First-principles data

Ba₄Mg₅La [P4/mmm] | PBEsol | DOS near EF (about ±0.4 eV): 0.994 states/eV per atom
CaPd₃Ti₄O₁₂ [Im3̄] | HSE06 | calculated largest Eg near the Fermi energy: 2.122 eV | calculated occupied-unoccupied gap: 2.122 eV
Sr2Pd2Zn3 [C2/m] | MACE-MPA-0 (machine-learned potential) | formation energy from the elements: -0.51 eV/atom
La₂AlSi(010) surface [P2₁/m], 12.2 Å thin film | HSE06 (remark: doubtful: it includes the strain energy of another functional's geometry) | surface energy: 1.03 J/m2
orthorhombic caesium permanganate(001) surface [Pnma], 4.0 Å thin film | PBEsol | surface energy: 0.09 J/m2
Mg₂Al₂S₂Se₃, neutral selenium-site vacancy (VSe) (6-fold site) in a sheet, 36-atom supercell, referenced to the pure elements | MACE-MPA-0+D3(BJ) (machine-learned potential) | defect formation energy: 3.39 eV
KTl, (11-20) film, approximately 11 Å thick, with Hg on the outermost Tl sites | HSE06 (remark: doubtful: this k-mesh is coarse for a metal) | vacuum work function: 2.66 eV
Sc₃RuAl₃Sn₂ [P6̄2m], substitutional lutetium on the scandium site (LuSc), 1/9 substitution | PBEsol | energy of substitution: 0.03 eV
Sr₂Pt₃AgGe₄ [C222], substitutional indium on the germanium site (InGe) (site 3 of 3), 1/12 substitution | HISS | DOS near EF (about ±0.4 eV): 0.336 states/eV per atom
Ba₃Ag₃AuIn₂ [Cm] | PBEsol | calculated E_gap: 0.00 eV
Cs₂RbGaF₆ [Fm3̄m], neutral antisite rubidium on the cesium sublattice (RbCs), 40-atom supercell, referenced to the pure elements | SevenNet-0 (machine-learned potential) | defect formation energy: 0.13 eV
Ga₂AlAs₃ [Cc], neutral arsenic-site vacancy (VAs) (site 2 of 3), 48-atom supercell, referenced to the pure elements | PBEsol (remark: doubtful) | defect formation energy: 3.12 eV
MgCdSe2 [R-3m], (11-20) surface, 3.9 Å film | HSEsol | IP: 5.98 eV
Hf₃PdNiSi₃ [Amm2], neutral hafnium-site vacancy (VHf) (next to 6 Hf, 4 Ni and 5 Si), supercell size: 48 atoms | TM | DOS near EF (about ±0.4 eV): 0.453 states/eV per atom
MoPt₅Cu₄(110) surface [P4/mmm], 5.8 Å thin film | r2SCAN | DOS near EF (about ±0.2 eV): 0.752 states/eV per atom
wolframite-type nickel(II) molybdate [P2/c], substitutional titanium on the molybdenum site (TiMo), 1/8 substitution | HSE06 (remark: not the ground state; doubtful) | calculated largest Eg near the Fermi energy: 1.115 eV [expt.: undoped NiMoO4 (P2/c): band gap = 1.7 eV (polycrystal, 295 K, optical reflectance edge)]